Formula & Symmetry & System & Functional & Result & measured \\
\hline
copper(I) tetraiodomercurate(II) & I-4, #82 & gap: HSE06, wavelength: 589, thickness: 500 & r²SCAN+D4 with independent particles and HSE06's gap, at long wavelengths & static refractive index in the independent-particle approximation 2.42; independent-particle birefringence Δn in the long-wavelength limit 0.041 & Cu2HgI4 (I-42m): refractive index 2.168 (film, at 1064 nm) \\
LiYTe2 & P-3m1, #164 & - & DFT (r2SCAN) & atomic volume 28.9 Å3/atom & - \\
mercurous molybdate & I222, #23 & - & r²SCAN+D4 & formation energy per atom -1.33 eV/atom & - \\
Lu2IrPt & P4/mmm, #123 & - & DFT (r2SCAN) & D_calc 15.99 g/cc; energy above the convex hull of competing phases 23 meV per atom; E_coh per atom 6.54 eV/atom; total DOS at the Fermi energy 0.46 per eV per atom & - \\
ThPa3Co4Sn4 & C2 & no spin & DFT (r2SCAN) & D_calc 10.30 g/cc; E_coh per atom 5.15 eV/atom; total DOS at the Fermi energy 0.687 per eV per atom & - \\
HgAlF4 & P-1, #2 & - & r²SCAN+D4 & D_calc 5.84 g/cc; energy above the convex hull of competing phases 39 meV per atom & - \\
MoCu4Be7 & P3m1 & - & DFT (r2SCAN) & D_calc 5.89 g/cc; energy above the convex hull of competing phases 148 meV per atom; E_coh per atom 4.01 eV/atom; total DOS at the Fermi energy 0.42 per eV per atom & - \\
NaAgTe & P63mc, #186 & - & r²SCAN+rVV10, at 0 K, by one route & spontaneous polarisation 24.1 μC cm⁻² & - \\